Calculated properties

According to r2SCAN, Pd3Pb2Te2 [R-3m, No. 166] has a volume of 23.7 A^3/atom. When Pd3Pb2Te2 (Pmmn) is measured, the volume is 23.04 Å³/atom (diffraction).
At the PBE level, GdTh2As2Te [P63/mmc, No. 194] shows a mass density of 8.82 g/cc, a formation energy ΔEcp relative to the most competing phases of 69 meV per atom, an energy of cohesion of 5.44 eV/atom and a density of states at the Fermi level of 0.75 per eV per atom.
According to r2SCAN, Cs2P4O11 [C2] has an enthalpy of formation of -2.33 eV/atom.
According to HSE06, KNaPtAs2 [P-1] has a calculated Eg of 0.72 eV.
At the r2SCAN level, KPd2H2 [P-3m1, No. 164] shows a magnetic moment per atom of 0.00 Bohr magnetons per atom.
According to r2SCAN+U+rVV10, Be2MnI6 [C2/m, No. 12] has a largest atomic magnetic moment of 4.60 μ_B, a magnetisation μ0M of 0.00 T and an energy advantage of parallel spin alignment over the best alternative arrangement of -1 meV per magnetic atom.
At the r2SCAN+U level, Ag3V2F14 [P3, No. 143] shows a calculated Eg of 0.08 eV.
At the r2SCAN level, Sr3Fe4O8Cl2 [C2/m, No. 12] shows a volume of 15.6 A^3/atom.